DFT results

- HfV3Ru4 in P4/mmm: OFR2 density of states within about 0.2 eV of the Fermi energy 0.986 states/eV per atom, spin polarization near the Fermi level 49.55 %, maximum local spin moment 1.330 μ_B
- Ag4Zn2SnGeS8 in P1: LDA calculated electronic band gap 0.73 eV
- LuNbO4 (lutetium niobate) in P4/nbm: HSE06 calculated lowest direct band-gap energy E_dir 5.182 eV
- ScTiNbAu in P4mm: r²SCAN mass density 8.665 g cm⁻³, average distance from each atom to its closest neighbor 2.823 Å, cell parameter a 3.343 Å, c-axis length 6.563 Å, mean bond length between the Sc site and its 14 nearest neighbours 3.100 Å
- Pt3Cu2 in R-3m: r²SCAN frequency of the lowest Γ-point optical mode (negative values denote imaginary frequencies) 45.10 cm⁻¹
- TaNbFe in Imma: HSE06 frequency of the lowest Γ-point optical mode (negative values denote imaginary frequencies) -59.84 cm⁻¹
- Mg4CuGa in I422, under biaxial strain of -3% in the (100) plane: PET-MAD-S 1.6 (machine-learned potential) (remark: without LO-TO splitting) maximum zone-center phonon frequency (no LO-TO splitting) 286 cm⁻¹
- RuAl5 in P-3m1: PET-OMat-S (machine-learned potential) stiffness matrix element C44 31.93 GPa, Poisson's ratio (Hill) 0.332, isotropic aggregate V_P 5.979 km/s, transverse elastic wave velocity in the polycrystal 3.002 km/s, Debye temperature from elastic constants 399.6 K
- Li2GeSe2Te in Imm2: r²SCAN enthalpy of formation -0.82 eV/atom
- rock-salt GaN in Fm-3m, +2% uniaxial strain along [001], other dimensions held: PBEsol strain energy per atom 3.326 meV/atom, uniaxial stress σ (positive in tension) 6.425 GPa
- LaScO3 in R3c: r²SCAN stiffness matrix element C33 147.5 GPa, stiffness matrix element C44 81.67 GPa, Poisson's ratio (Hill) 0.256, isotropic aggregate V_P 6.456 km/s, transverse elastic wave velocity in the polycrystal 3.698 km/s, Debye temperature from elastic constants 514.6 K
- InAlN2 in P3m1, under biaxial strain of -0.5% in the (11-20) plane: r²SCAN strain perpendicular to the (11-20) plane 0.385 %
- InPO4 (indium phosphate) in F-43m: LDA bulk modulus 102 GPa [lab value: InPO4 (Cmcm): bulk modulus = 97 GPa (powder, synchrotron XRD in a diamond anvil cell)]
- NbVPd2 in P4/mmm, at the lattice parameters of TaNbPd2: optB88-vdW density of states within about 0.2 eV of the Fermi energy 1.076 states/eV per atom, Fermi velocity averaged over the Fermi surface 3.496 10⁵ m/s
- CaIn2S4 in Cccm: PET-OMat-S (machine-learned potential) (remark: without LO-TO splitting) maximum zone-center phonon frequency (no LO-TO splitting) 352 cm⁻¹
- SiC (silicon carbide) in Pmm2: PET-MAD-S 1.6 (machine-learned potential) isotropic average of the lattice thermal conductivity tensor at 300 K 204.5 W/(m K), average κ_L at 300 K (isotopically pure) 219.1 W/(m K) [lab value: SiC (α, P63mc): thermal conductivity = 490 W/(m K) (300 K)]
- Mg3Zn3S2Te4 in Cm: PET-MAD-S 1.6 (machine-learned potential) bulk modulus 46 GPa
- WV2 in Fd-3m, at the lattice parameters of TaV2: PBEsol+DMFT largest paramagnetic-state d-shell local moment at long times 0.102 μ_B, largest equal-time local magnetic moment of any d shell 1.860 μ_B, effective mass enhancement 1.177
- PbMoF6 in R-3: r²SCAN (remark: doubtful: it relaxed to a cell whose proportions differ from the given one's by over 8%) maximum local spin moment 1.277 μ_B
- PdTe (palladium monotelluride) in Cmcm: HISS+SOC calculated electronic band gap 0.00 eV [lab value: PdTe (NiAs type, P63/mmc): band gap = 0 eV (a metal, no gap)]
- ZrIrCuIn in F-43m: HSE06 density of states within about 0.2 eV of the Fermi energy 0.613 states/eV per atom, Fermi velocity averaged over the Fermi surface 4.536 10⁵ m/s, G_VRH 47.32 GPa, Hill-averaged Young's modulus 129.5 GPa, stiffness matrix element C11 196.4 GPa, stiffness matrix element C12 147.8 GPa
- ZnF2 (zinc fluoride) in R-3m: rev-vdW-DF2 frequency of the lowest Γ-point optical mode (negative values denote imaginary frequencies) 262.1 cm⁻¹, isotropic average of the lattice thermal conductivity tensor at 300 K 4.084 W/(m K), phonon thermal conductivity perpendicular to the c-axis at 300 K 5.231 W/(m K), average κ_L at 300 K (isotopically pure) 4.111 W/(m K)
- MgMoCu2 in P4/mmm: PBEsol density of states within about 0.2 eV of the Fermi energy 0.469 states/eV per atom, Fermi velocity averaged over the Fermi surface 5.409 10⁵ m/s, G_VRH 61.31 GPa, Hill-averaged Young's modulus 159.5 GPa, stiffness matrix element C11 205.8 GPa, stiffness matrix element C12 88.38 GPa
- Co3PtNi2 in P3m1: PBEsol density of states within about 0.2 eV of the Fermi energy 1.075 states/eV per atom, spin polarization near the Fermi level -69.72 %, G_VRH 119.1 GPa, Hill-averaged Young's modulus 306.4 GPa, stiffness matrix element C11 441.6 GPa, stiffness matrix element C12 162.8 GPa
- CsRb2TlCl6 in R3: SG4 static dielectric constant κ 6.6
- B2NP in I-42d, external pressure of 1.5 GPa: PBEsol calculated lowest direct band-gap energy E_dir 2.202 eV
- Zn4Si3GeN8 in P1: PBEsol bulk modulus 201 GPa
- ZrTiAg2Si4 in P4mm: PBEsol (remark: without LO-TO splitting) maximum zone-center phonon frequency (no LO-TO splitting) 331 cm⁻¹
- Cd2AlBiO6 in R3: r2SCAN+D4 direction-averaged hole mass m_h (harmonic mean) 2.057 m_e
- FrBe2BO3F2 in R32, under biaxial strain of -2% in the (0001) plane: r²SCAN (remark: without LO-TO splitting) maximum zone-center phonon frequency (no LO-TO splitting) 1347 cm⁻¹
- Y2Hf2GeSi in P4mm: PET-OMat-S (machine-learned potential) bulk modulus 84 GPa
- Ni4ZnAs3 in P-6m2: HSE06 calculated electronic band gap 0.00 eV